Calculated properties

RhBi (Pnma) was studied in r²SCAN, where its volume equals 21.0 Å³ per atom. Experimentally, RhBi (P63/mmc) has a volume of 20.55 Å³/atom (diffraction).